{"formula": "La2Ir3InSi4", "sg": "P-4m2", "case": "at 1.5 GPa", "xc": "PET-OMat-S (machine-learned potential)", "cell volume per atom [Å3/atom]": 18.6}
{"formula": "carbon tetrabromide", "sg": "I-42m", "case": "at 2 GPa", "xc": "HSE06+D3", "cell volume per atom [Å3/atom]": 26.7, "measured": "CBr4 (C2/c) at ambient pressure: volume 31.88 Å³/atom (diffraction)"}